DFT results

formula  symmetry  case  measured  method  remark  result
Pt7Pd  Fm-3m  -  -  hybrid DFT (HSE06)  -  density of states within about 0.2 eV of the Fermi level 1.190 states/eV per atom
Ta3AlC2 MAX phase  -  -  -  WC  -  computed band gap 0.00 eV
Nb2WVC4  P3m1, trigonal  -  -  PET-OMat-S (machine-learned potential)  -  lowest optical phonon at the zone centre (negative if imaginary) 84.77 cm⁻¹
Y4ZrCu  P4/mmm, tetragonal  -  -  r²SCAN+SOC  -  formation energy -0.02 eV per atom
NiTi  P21/m, monoclinic  uniaxial strain ∥ [100]: +2%  -  hybrid DFT (HSE06)  without LO-TO splitting  highest zone-center phonon frequency 258 cm⁻¹
NiCo5  P2/m  on the lattice of NiCu5  -  DFT-PBEsol  without LO-TO splitting  highest zone-center phonon frequency 244 cm⁻¹
BeZnSe2  I-42d  -  -  SevenNet-l3i5 (machine-learned potential)  -  formation energy -0.76 eV per atom
MgZn5O6  P3m1  -  -  N12  -  computed smallest direct gap 1.569 eV
CsRbNa2Ti2O6  Amm2, orthorhombic  uniaxial strain ∥ [100]: +2.4%  -  DFT (r2SCAN)  -  computed smallest direct gap 4.096 eV
ZnGa2Te4  P-42m, tetragonal  with the lattice vectors of ZnAl2Te4  unstrained ZnGa2Te4 (defect chalcopyrite, I-4): band gap 1.35 eV (298 K)  hybrid DFT (HSE06)  -  computed band gap 1.39 eV
RbAuSe  Cmcm, orthorhombic  -  a = 6.782, b = 8.332, c = 6.744 Å (diffraction, on the paper's own axes)  DFT (r2SCAN)  -  lattice constant a 6.837 Å; lattice constant b 8.391 Å; lattice constant c 6.890 Å; density 6.072 g/cm³; mean distance to the nearest neighbour 2.781 Å; mean distance from Se to its 2 nearest neighbours 2.436 Å
BaGa3Si  I4mm, tetragonal  -  -  DFT-PBEsol  -  volume 21.2 Å³ per atom
Y2ScInO  P4/mmm, tetragonal  -  -  DFT (r2SCAN)  -  lattice constant a 4.805 Å; lattice constant c 4.422 Å; density 5.751 g/cm³; mean distance to the nearest neighbour 2.498 Å
MoWSi2C4  P3m1, trigonal  -  -  HISS  -  volume 11.2 Å³ per atom
SrPt3Sn2  P6/mmm, hexagonal  -  -  HSEsol+SOC  -  computed band gap 0.00 eV
W3Si2Ge4  C2, monoclinic  -  -  hybrid DFT (HSE06)  -  highest zone-centre vibration of the computed cell 370.0 cm⁻¹; energy of mixing from WSi2 and WGe2 in the P6222 structure 25.16 meV/atom